Relaxed structures from a DFT study of Ag on Y's site in YOF (R-3m)

They can include metastable forms and reference structures, such as a clean host or a free molecule. Learned potentials proposed many of the starting structures, and made any amorphous part.

A periodic cell (AgF22O22Y21, net moment 2 μB), relaxed in HSE06 with forces of up to 0.17 eV/Å left:
66
Lattice="7.5924 -6.5752 0 -7.5924 -2.1917 6.2998 -1.8981 -7.6711 -6.2998" pbc="T T T"
F -0.025 -8.765 -5.607
Y 3.755 -13.121 -4.582
Y -1.883 -9.93 -4.559
Y 1.904 -9.851 -4.558
O -1.912 -7.685 -4.068
O 0.035 -10.959 -3.988
O 3.794 -10.964 -4.025
O 1.872 -7.639 -3.983
O 0.008 -13.155 -2.283
O -5.705 -9.871 -2.316
O -1.853 -9.915 -2.307
O 1.945 -9.868 -2.318
O 5.688 -9.825 -2.326
O -0.102 -6.643 -2.316
O -3.785 -6.527 -2.312
Ag -2.025 -7.76 -1.933
Y 5.691 -7.646 -1.753
Y -3.806 -10.961 -1.738
Y 3.835 -10.954 -1.73
Y 0.041 -10.949 -1.722
Y -5.676 -7.68 -1.731
Y 1.907 -7.725 -1.717
Y -0.053 -4.353 -1.713
F 1.816 -5.516 -0.779
F -1.916 -12.064 -0.69
F 1.918 -12.052 -0.697
F -5.7 -12.042 -0.687
F -7.577 -8.773 -0.693
F -3.893 -8.823 -0.659
F 3.799 -8.764 -0.681
F -0.019 -2.201 -0.692
F 0.177 -8.858 -0.609
F -1.877 -5.282 -0.613
F -1.888 -14.273 0.686
F -3.804 -10.971 0.718
F -0.013 -11.037 0.719
F -1.909 -7.66 0.734
F 5.707 -7.661 0.695
F -5.723 -7.643 0.695
F 1.955 -7.617 0.717
F -3.834 -4.369 0.724
F 0.067 -4.365 0.723
F 3.756 -4.399 0.665
Y -1.902 -12.051 1.737
Y -7.574 -8.758 1.69
Y -3.777 -8.751 1.724
Y 3.798 -8.767 1.748
Y -0.022 -8.745 1.712
Y -1.914 -5.504 1.718
Y -5.709 -5.47 1.758
Y 1.904 -5.483 1.768
O -1.897 -9.858 2.285
O 1.877 -9.847 2.291
O -7.594 -6.623 2.344
O -3.822 -6.572 2.302
O 0.003 -6.562 2.299
O 3.82 -6.559 2.321
O -1.887 -3.293 2.299
O -3.796 -8.772 4.005
O -0.011 -8.751 4.007
O -5.716 -5.461 4.01
O -1.917 -5.483 3.999
Y -3.818 -6.574 4.543
Y -0.011 -6.561 4.545
Y -5.709 -3.277 4.538
F -1.913 -7.656 5.615

A periodic cell (AgF22O22Y21, charge -2), relaxed in r2SCAN with forces of up to 0.10 eV/Å left:
66
Lattice="7.5924 -6.5752 0 -7.5924 -2.1917 6.2998 -1.8981 -7.6711 -6.2998" pbc="T T T"
F 0.078 -8.82 -5.656
Y -1.889 -9.865 -4.552
Y 1.93 -9.871 -4.576
Y 3.816 -13.169 -4.537
O -1.887 -7.684 -4.292
O 0.048 -10.961 -4.018
O 3.829 -10.963 -4.014
O 1.926 -7.69 -4.034
O 0.011 -13.15 -2.279
O -1.896 -10.02 -2.343
O -5.723 -9.883 -2.321
O 1.924 -9.874 -2.326
O 5.689 -9.837 -2.301
O -3.93 -6.506 -2.313
O 0.146 -6.497 -2.319
Y -3.784 -10.94 -1.751
Ag -1.895 -7.674 -1.833
Y 3.806 -10.981 -1.732
Y 0 -10.934 -1.739
Y -5.671 -7.677 -1.728
Y 1.881 -7.681 -1.742
Y 5.685 -7.668 -1.729
Y -0.022 -4.403 -1.719
F -5.668 -12.077 -0.713
F -1.898 -12.065 -0.683
F -7.597 -8.781 -0.683
F 3.766 -8.783 -0.695
F -0.015 -2.173 -0.679
F 1.858 -12.027 -0.64
F -3.967 -8.862 -0.599
F 0.158 -8.858 -0.605
F 1.942 -5.448 -0.642
F -1.899 -5.29 -0.59
F -1.882 -14.189 0.659
F -3.77 -11.004 0.69
F -0.041 -10.982 0.718
F 5.616 -7.705 0.651
F -5.739 -7.632 0.719
F 1.918 -7.637 0.704
F -3.863 -4.381 0.715
F 0.051 -4.369 0.717
F 3.838 -4.387 0.694
F -1.909 -7.656 0.82
Y -1.9 -12.05 1.733
Y -3.79 -8.752 1.713
Y 3.773 -8.775 1.723
Y -0.034 -8.744 1.71
Y -5.73 -5.471 1.745
Y -1.905 -5.492 1.716
Y 1.919 -5.474 1.747
Y -7.594 -8.774 1.761
O -1.913 -9.859 2.3
O 1.852 -9.854 2.293
O -7.619 -6.56 2.307
O -3.83 -6.558 2.308
O 0.021 -6.555 2.301
O 3.793 -6.597 2.292
O -1.93 -3.296 2.262
O -3.799 -8.761 4.013
O -0.015 -8.755 4.008
O -5.71 -5.469 4.025
O -1.894 -5.488 3.999
Y -3.803 -6.572 4.566
Y 0.005 -6.562 4.573
Y -5.71 -3.279 4.569
F -1.894 -7.665 5.615
